r²SCAN run on LuCa₂SbO₆ (#14) finished: magnetic moment per atom = 0.0 μ_B/atom
r²SCAN run on Ti₂ScNaN₄ (#166) finished: crystal density = 4.22 g/cc, cohesive energy = 5.87 eV per atom
r²SCAN run on Na₂S₂ (#71) finished: volume = 23 Å3/atom [experimental value: Na2S2 (R-3m): volume = 26.23 Å³/atom (diffraction)]
rev-vdW-DF2 run on PbIBr (Aem2) finished: crystal density = 6.81 g/cc, formation energy with respect to competing phases = 47 meV/atom